Simulation summary

## triclinic lithium lanthanum tungstate (LiLaW2O8) in #1
HSE06 results
calculated band gap: 5.67 eV

## orthorhombic MgPRbSe4 in #23
r²SCAN+rVV10 results
calculated band gap: 2.07 eV

## Sc2AlGe in Fm-3m
PBEsol results
calculated band gap: 0.00 eV

## rhombohedral Ba2O6TeZn in #166
HSE06 results
calculated band gap: 3.84 eV
experimental value: band gap 3.52 eV (12-layer polytype, powder, UV-visible absorption)

## BaCaPBr in R3m
evGW0 results
calculated band gap: 2.85 eV

## trigonal N3RbTi2 in #164
HSE06 results
calculated band gap: 1.79 eV

## Mg4P2Te in R-3m
HSE06 results
calculated band gap: 1.71 eV

## LiI·H2O in Pmma
rev-vdW-DF2 results
calculated band gap: 3.62 eV

## trigonal Ge2I2Te in #164
G0W0 with spin-orbit coupling results
calculated band gap: 1.53 eV

## hexagonal NNb2Zn in #194
PBEsol results
calculated band gap: 0.00 eV

## orthorhombic AuRbTe in #51
HSE06 results
calculated band gap: 1.95 eV

## orthorhombic As4CdZn in #22
HSE06 results
calculated band gap: 1.14 eV